Formula & Space group & System & lab value & Theory & Remark & Result \\
\hline
Fe-Co-Pt-Rh compound FeCo4Pt6Rh & Pmm2 & - & - & r2SCAN & doubtful: it includes the strain energy of another functional's geometry & formation energy -0.2 eV per atom \\
ZnLi2GeS4 & Ama2 & - & - & r2SCAN & - & hole mass (harmonic mean over directions) 0.768 m_e \\
CaO2 (calcium dioxide) & Fm-3m & - & CaO2 (CaC2 type, I4/mmm): formation enthalpy -157.5 kcal/mol (298 K) & HSE06 & doubtful: it includes the strain energy of another functional's geometry & formation energy -0.7 eV per atom \\
Pt-Pd-Co compound Pt5PdCo6 & Immm & - & - & r2SCAN & - & magnetic moment 1.2 μB per atom \\
full-Heusler AlFe2V & - & +1% isotropic strain within the (001) plane & - & PBEsol & without LO-TO splitting & highest zone-center phonon 387 cm⁻¹ \\
Sc-Ti-Fe compound ScTiFe2 & P4/mmm & - & - & LDA & doubtful: it includes the strain energy of another functional's geometry & formation energy -0.3 eV per atom \\
Ir-Mn compound IrMn & P4/mmm & +1.5% isotropic strain within the (001) plane & - & r2SCAN & - & density of states within about 0.4 eV of the Fermi level 1.104 states/eV per atom; largest spin moment on one atom 3.533 μB; orbital moment of the most magnetic element 0.074 μB; energy relative to the unstrained cell 4.395 meV/atom; mean in-plane stress, positive in tension 3.069 GPa \\
W2C (tungsten hemicarbide) & P-31m & - & - & mBEEF & - & density of states within about 0.2 eV of the Fermi level 0.542 states/eV per atom \\
ordered W0.75Mo0.25O3 & Cm & - & - & PBEsol & doubtful & hole mass (harmonic mean over directions) 1.709 m_e \\
CoNiCl6 (cobalt nickel chloride) & R3m & - & - & MACE-MPA-0 (machine-learned potential) & doubtful: it includes the strain energy of another functional's geometry & formation energy -0.6 eV per atom \\
HfNbSnS6 (hafnium niobium tin sulfide) & P-31m & - & - & SCAN+rVV10 & - & density of states within about 0.4 eV of the Fermi level 0.356 states/eV per atom \\
TaYN2O & Fmmm & - & - & MACE-MPA-0 (machine-learned potential) & without LO-TO splitting & highest zone-center phonon 926 cm⁻¹ \\
B5Al3PSb7 & Pmm2 & - & - & HLE17 & - & calculated band gap 0.2 eV \\
W3MoS7Se & - & sheet & - & HSE06 & doubtful & electron affinity 3.8 eV \\
C22H12S4 & P-1 & P = 4 GPa & - & r2SCAN+rVV10 & doubtful & hole mass (harmonic mean over directions) 3.332 m_e \\
GeHfS2Te2 & P-3m1 & - & - & BEEF-vdW & - & density of states within about 0.2 eV of the Fermi level 0.304 states/eV per atom \\
Co-Pd-Ni compound Co5Pd4Ni & P3m1 & uniaxially strained by +1% along [1-100] & - & EAM (force field) & - & energy relative to the unstrained cell 0.644 meV/atom; uniaxial stress, positive in tension 1.605 GPa \\
Ti8CoIr & P21/m & - & - & LAK & - & density of states within about 0.4 eV of the Fermi level 1.116 states/eV per atom \\
Ba2IrCuO6 (barium iridium copper oxide) & Fm-3m & - & - & MS0 & - & volume 13 Å³ per atom \\
InScY2Na4Se8 & C2/m & - & - & MACE-MPA-0 (machine-learned potential) & - & volume 25 Å³ per atom \\
CuIn4AlTe8 & P-42m & - & - & r2SCAN & - & hole mass (harmonic mean over directions) 0.312 m_e \\
Hf-Ti-Pt-In compound HfTiPt9In & I4/mmm & P = 4 GPa & - & r2SCAN & - & calculated band gap 0.0 eV \\
C4H8N3O4P & P1 & P = 3 GPa & C4H8N3O4P (P1) at ambient pressure: volume 9.61 Å³/atom (293 K, diffraction) & rVV10 & - & volume 8 Å³ per atom \\
MgCd2Zn3S6 (magnesium cadmium zinc sulfide) & P3m1 & +1% isotropic strain within the (11-20) plane & - & PBEsol & - & hole mass (harmonic mean over directions) 0.523 m_e; energy relative to the unstrained cell 1.349 meV/atom; mean in-plane stress, positive in tension 1.153 GPa \\